Calculated properties

rock-salt CrN (Fm-3m) by MACE-MPA-0 (machine-learned potential) (remark: not the ground state) -> arithmetic mean of the Voigt and Reuss shear moduli 37.58 GPa, Hill-averaged Young's modulus 103.8 GPa, second-order elastic constant C11 320.2 GPa, second-order elastic constant C12 58.19 GPa, second-order elastic constant C44 10.42 GPa, Poisson's ratio (Hill) 0.381 [expt.: Young's modulus 400 GPa (298 K); CrN (Fm-3m): C11 540 GPa (film, X-ray diffraction strain analysis of a polycrystalline coating), Poisson's ratio 0.22 (film)]
CuCrTe2 (P-3m1) by PET-OMat-S (machine-learned potential) -> arithmetic mean of the Voigt and Reuss shear moduli 15.56 GPa, Hill-averaged Young's modulus 43.25 GPa, second-order elastic constant C11 102.7 GPa, second-order elastic constant C12 52.94 GPa, second-order elastic constant C13 52.61 GPa, second-order elastic constant C33 75.11 GPa
Al4P2AsSb (Pmm2) by GFN1-xTB (tight binding) -> arithmetic mean of the Voigt and Reuss shear moduli 28.23 GPa, Hill-averaged Young's modulus 74.53 GPa
InFe2GaO6 (P-3m1) by MACE-MPA-0 (machine-learned potential) -> arithmetic mean of the Voigt and Reuss shear moduli 49.73 GPa, Hill-averaged Young's modulus 133.8 GPa, second-order elastic constant C11 214.2 GPa, second-order elastic constant C12 154.7 GPa, second-order elastic constant C13 85.04 GPa, second-order elastic constant C33 224.4 GPa
In2GaAl4Sb7 (Imm2) by PET-OMAD-S (machine-learned potential) -> arithmetic mean of the Voigt and Reuss shear moduli 24.89 GPa, Hill-averaged Young's modulus 63.53 GPa, Poisson's ratio (Hill) 0.276, calculated Vickers hardness (empirical relation) 3.759 GPa, longitudinal sound velocity v_l (polycrystalline) 4.051 km/s, transverse wave speed c_T in a polycrystalline solid 2.253 km/s
In4P2AsSb (Pmm2) by SevenNet-l3i5 (machine-learned potential) -> arithmetic mean of the Voigt and Reuss shear moduli 23.79 GPa, Hill-averaged Young's modulus 61.02 GPa
GaAl3Sb4 (Amm2) by r²SCAN -> arithmetic mean of the Voigt and Reuss shear moduli 33.01 GPa, Hill-averaged Young's modulus 82.61 GPa, Poisson's ratio (Hill) 0.251, calculated Vickers hardness (empirical relation) 4.984 GPa, longitudinal sound velocity v_l (polycrystalline) 4.698 km/s
ScLiF4 (R-3m) by PET-MAD-S 1.6+D3(BJ) (machine-learned potential) -> arithmetic mean of the Voigt and Reuss shear moduli 33.88 GPa, Hill-averaged Young's modulus 87.78 GPa, second-order elastic constant C11 162.2 GPa, second-order elastic constant C12 58.10 GPa, second-order elastic constant C13 44.12 GPa, second-order elastic constant C33 76.76 GPa
RbTaO3 (Amm2) by r²SCAN (remark: doubtful: the cell is unstable against strain in DFT) -> arithmetic mean of the Voigt and Reuss shear moduli 46.38 GPa, Hill-averaged Young's modulus 124.7 GPa, Poisson's ratio (Hill) 0.344, longitudinal sound velocity v_l (polycrystalline) 4.983 km/s, transverse wave speed c_T in a polycrystalline solid 2.428 km/s, Debye temperature from elastic constants 343.0 K
Co5Al2Cu (P3m1) by EAM (force field) -> arithmetic mean of the Voigt and Reuss shear moduli 36.66 GPa, Hill-averaged Young's modulus 98.25 GPa, second-order elastic constant C11 160.2 GPa, second-order elastic constant C12 93.26 GPa, second-order elastic constant C13 60.84 GPa, second-order elastic constant C33 173.5 GPa
YScAlN3 (P3m1) by PET-MAD-S 1.6 (machine-learned potential) -> arithmetic mean of the Voigt and Reuss shear moduli 121.9 GPa, Hill-averaged Young's modulus 300.8 GPa, second-order elastic constant C11 356.7 GPa, second-order elastic constant C12 124.2 GPa, second-order elastic constant C13 78.63 GPa, second-order elastic constant C33 422.7 GPa
AgCoO2 (P4/mmm) by MACE-MPA-0 (machine-learned potential) (remark: not the ground state; doubtful: it relaxed to a cell whose proportions differ from the given one's by over 8%) -> arithmetic mean of the Voigt and Reuss shear moduli 40.31 GPa, Hill-averaged Young's modulus 111.8 GPa, energy relative to the R-3m phase 218.4 meV/atom, Poisson's ratio (Hill) 0.386, longitudinal sound velocity v_l (polycrystalline) 5.447 km/s, transverse wave speed c_T in a polycrystalline solid 2.346 km/s